First-principles data

Crystal; Space group; Case; Theory; Remark; Result; experimental value
HfMgPtZn; F-43m, #216; ε_biax = -0.75% in the (001) plane; MACE-MPA-0 (machine-learned potential); -; "energy relative to the unstrained cell 0.865 meV/atom; mean in-plane stress, positive in tension -1.064 GPa"; -
ZrCuSiAs-type LaZnAsO; P4/nmm; -; DFT-LDA; -; lowest optical phonon at the zone centre (negative if imaginary) 68.57 cm⁻¹; -
YCrF6; R-3; -3% biaxial strain in the (0001) plane; PBE0; -; lowest optical phonon at the zone centre (negative if imaginary) 62.03 cm⁻¹; -
BaCa2Si6; R-3; -; LAK; doubtful: it includes the strain energy of another functional's geometry; energy of mixing from BaSi2 and CaSi2 in the P-3m1 structure 19.77 meV/atom; -
YCo4Ga; F-43m; -3% uniaxial strain along [001]; r²SCAN; -; "density of states within about 0.2 eV of the Fermi level 0.889 states/eV per atom; spin polarisation near the Fermi level -44.56 %; largest spin moment on one atom 1.800 μB; energy relative to the unstrained cell -3.862 meV/atom; uniaxial stress, positive in tension 1.002 GPa"; unstrained YCo4Ga (alloy, P6/mmm): ordered moment = 1 μB (for Co, 293 K, neutron powder diffraction)
GaIr2Ta; I4/mmm, #139; -; r²SCAN; -; "resistivity times mean free path, ρλ (in the basal plane) 69.96 10⁻¹⁶ Ω m²; resistivity times mean free path, ρλ (along c) 17.61 10⁻¹⁶ Ω m²"; -
Br2CdI2Pb; C2/m, #12; -; HSE06+D3; -; lowest optical phonon at the zone centre (negative if imaginary) 33.51 cm⁻¹; -
AlPSiS; P3m1; -; PET-OMat-S+D3(BJ) (machine-learned potential); -; "shear modulus (Hill average) 28.52 GPa; Young's modulus (Hill average) 69.74 GPa; elastic constant C11 139.8 GPa; elastic constant C12 32.07 GPa; elastic constant C13 12.07 GPa; elastic constant C33 45.66 GPa"; -
ordered Ba0.5Ca0.5; P63/mmc, #194; -; WC; -; volume 48.4 Å³/atom; -
CoIn5Y; P4/mmm, #123; -; GGA-PBEsol; -; phonon-limited resistivity at 300 K 12.5 μΩ cm; -
Hg7S5Se2; R3m, #160; -; DFT-LDA; -; computed band gap 0.00 eV; -
Au4V; I4/mmm, #139; -; r²SCAN; -; lowest optical phonon at the zone centre (negative if imaginary) 40.28 cm⁻¹; -
ordered In0.2Ga0.8P; I-4m2, #119; -; GGA-PBEsol; -; energy of formation -0.35 eV/atom; -
ordered In0.25Al0.75As0.5Sb0.5; R3m, #160; at 1.5 gigapascals; DD-PBE0; -; computed smallest direct gap 1.024 eV; -
Y3Zn2; Cmmm, #65; -; SOGGA; -; density of states within about 0.2 eV of the Fermi level 1.353 states/eV per atom; -
AsPSc2Se8; P1, #1; using the Au2AsPSe8 cell parameters; PET-MAD-S 1.6+D3(BJ) (machine-learned potential); -; lowest optical phonon at the zone centre (negative if imaginary) 22.53 cm⁻¹; -
BBeZn; F-43m, #216; -; r²SCAN; -; energy of formation 0.26 eV/atom; -
CaH2; Fm-3m, #225; -; SCAN+rVV10; -; volume 13.1 Å³/atom; CaH2 (Pnma): volume = 12.25 Å³/atom (150 K, diffraction)
S7Se3Sn3Ti2; P3m1, #156; ε_[11-20] = +1.5%, uniaxial; HSE06+D3(BJ); -; computed band gap 0.71 eV; -
InAl3O6; Cm; -; r²SCAN; -; mean electron mass 0.36 m_e; -
ordered In0.25Al0.75P0.5Sb0.5; Cm, #8; ε_biax = -2% in the (001) plane; HSE; -; "lattice constant a 13.47 Å; lattice constant b 4.106 Å; lattice constant c 7.355 Å; density 4.139 g/cm³; mean distance to the nearest neighbour 2.449 Å; shortest distance from Al to its first shell of neighbours 2.350 Å"; -
F6H3InTl2; C2/m, #12; -; PET-MAD-S 1.6 (machine-learned potential); doubtful: the cell and its end members may not have kept one structure; energy of mixing from TlHF2 and InHF2 in the R-3m structure 0.159 meV/atom; -
ordered In0.75Al0.25Bi; P-4m2, #115; -; PET-OMat-S (machine-learned potential); without LO-TO splitting; top optical phonon 256 cm-1; -
FeSi-type RuSi; P213, #198; ε_[110] = -0.5%, uniaxial; TPSSh; -; computed band gap 0.67 eV; unstrained RuSi (P213): band gap = 0.31 eV (activated resistivity)